Crystal & Symmetry & Theory & Result & experiment \\
\hline
monoclinic ordered Si$_3$I$_{0.5}$Br$_{0.5}$ & P2/m & r2SCAN+D4 & distance from the holes' edge to the other spin's 0.00 eV & - \\
LiLa2Ga & Fm-3m & r2SCAN & energy above competing phases 33 meV/atom; states at Fermi level 0.81 per eV per atom & - \\
chalcopyrite silver thioaluminate & I-42d & GW (G0W0@r2SCAN) & calculated band gap 3.4 eV & band gap 3.13 eV (single crystal, room-temperature gap) \\
cubic CaCr$_2$Al$_{20}$ & Fd-3m & r2SCAN & volume 16 Å³/atom & - \\
orthorhombic PbSiTe$_3$ & Cmc2$_1$ & r2SCAN+rVV10 & net magnetic moment 0.0 μB/atom & - \\
rhombohedral BaAuH & R-3m & r2SCAN & net magnetic moment 0.0 μB/atom & - \\
BaFeO2F & P4/mmm & r2SCAN & density-of-states mass of the electrons 24.53 mₑ; electron mass in the lightest direction 9.05 mₑ; electron mass in the heaviest direction 33.31 mₑ; electrons' distance to the next band at their edge 0.11 eV; density-of-states mass of the holes 4.24 mₑ; hole mass in the lightest direction 0.43 mₑ & - \\
monoclinic MnCd$_2$P$_2$ & C2/m & HSE06 & calculated band gap 0.4 eV & - \\